Simulation summary

Crystal & Space group & Case & Functional & Remark & Result & measured \\
\hline
EuGa$_4$ & I4/mmm, tetragonal & +1.5% biaxial strain parallel to (001) & LDA (VWN) & - & magnetic moment per atom 1.37 μB/atom & unstrained EuGa4 (I4/mmm): saturation moment per atom = 1.38 μB (single crystal, in a saturating field, saturation magnetization) \\
IrMoO$_5$ & Amm2, orthorhombic & +2.4% biaxial strain parallel to (001), zero out-of-plane strain & DFT (r2SCAN) & - & near-Fermi-level density of states (DOS, window half-width ≈ 0.2 eV) 0.277 states/eV per atom; strain energy 25.70 meV/atom; average in-plane stress (tensile positive) 12.71 GPa & - \\
hexagonal La2O3 & P-3m1 & - & r2SCAN+D3(BJ) & doubtful & harmonic average of the effective mass of holes over crystal directions 1.764 m₀ & - \\
Li2TaSbO6 & P4/m & - & LDA (VWN) & - & computed energy gap 1.54 eV & - \\
MnFe$_2$Al & I4/mmm, tetragonal & +0.75% biaxial strain parallel to (100) & DFT (LDA) & - & computed energy gap 0.00 eV & - \\
YCo5 & P6/mmm & - & DFT (PBEsol) & - & atomic volume 13.1 Å³/atom & volume = 13.88 Å³/atom (diffraction) \\
SnPtS4 & P-3m1 & on the lattice of SnPtSe4 & rVV10 & - & lowest zone-center optical phonon frequency (negative if imaginary) 19.18 1/cm & - \\
Sc$_5$InN$_6$ & Cmmm, orthorhombic & - & HSEsol & - & computed energy gap 1.34 eV & - \\
Ti$_2$MoN$_3$ & P$\bar{3}$m1, trigonal & at 3 gigapascals & DFT (PBEsol) & - & atomic volume 9.4 Å³/atom & - \\
CdZnSSe & P$\bar{6}$m2, hexagonal & - & rev-vdW-DF2 & - & ρ 4.533 g/cc; mean NN distance 2.475 Å; lattice parameter a 4.140 Å; lattice parameter c 14.26 Å; average distance from the Cd site to its 3 nearest neighbors 2.467 Å & - \\
tellurium-I & - & - & PET-OMat-S (machine-learned potential) & - & VRH shear modulus G 11.68 GPa; aggregate Young's modulus Y (VRH) 30.17 GPa; elastic modulus C$_{11}$ 32.22 GPa; elastic modulus C$_{12}$ 14.81 GPa; elastic modulus C$_{13}$ 20.52 GPa; elastic modulus C$_{33}$ 48.73 GPa & shear modulus = 15.7 GPa (A8), Young's modulus = 41 GPa, C11 = 32.7 GPa (trigonal, single crystal, constant electric field), C12 = 9.1 GPa (single crystal), C13 = 24.9 GPa (trigonal, single crystal, constant electric field), C33 = 71.7 GPa (single crystal) \\
MoIr$_9$ & P$\bar{6}$m2, hexagonal & - & PET-OMat-S (machine-learned potential) & - & VRH shear modulus G 131.6 GPa; aggregate Young's modulus Y (VRH) 347.2 GPa; elastic modulus C$_{11}$ 550.3 GPa; elastic modulus C$_{12}$ 206.9 GPa; elastic modulus C$_{13}$ 200.7 GPa; elastic modulus C$_{33}$ 570.5 GPa & - \\
hexagonal LaBr3 & P63/m & +1.2% biaxial strain in the (0001) plane & hybrid DFT (HSE06) & - & computed energy gap 4.51 eV & unstrained LaBr3 (P63/m): band gap = 5.3 eV \\
YNiC$_2$ & Amm2, orthorhombic & -2% biaxial strain parallel to (001) & DFT (r2SCAN) & - & lattice parameter a 3.537 Å; b-axis length 4.400 Å; lattice parameter c 6.072 Å; ρ 6.033 g/cc; mean NN distance 1.817 Å; d$_{min}$(Ni–first shell) 1.920 Å & YNiC2 (Amm2): a = 3.572, b = 4.507, c = 6.032 Å (single crystal, 320 K, single-crystal X-ray diffraction, on the paper's own axes) \\
DyMn2CoGe2 & P6/mmm & - & DFT (PBE) & - & formation enthalpy -0.27 eV per atom & - \\
Ag$_2$PdH$_4$ & I4/mmm, tetragonal & - & PET-OMat-S (machine-learned potential) & without LO-TO splitting & maximum zone-center phonon frequency (no LO-TO splitting) 1667 1/cm & - \\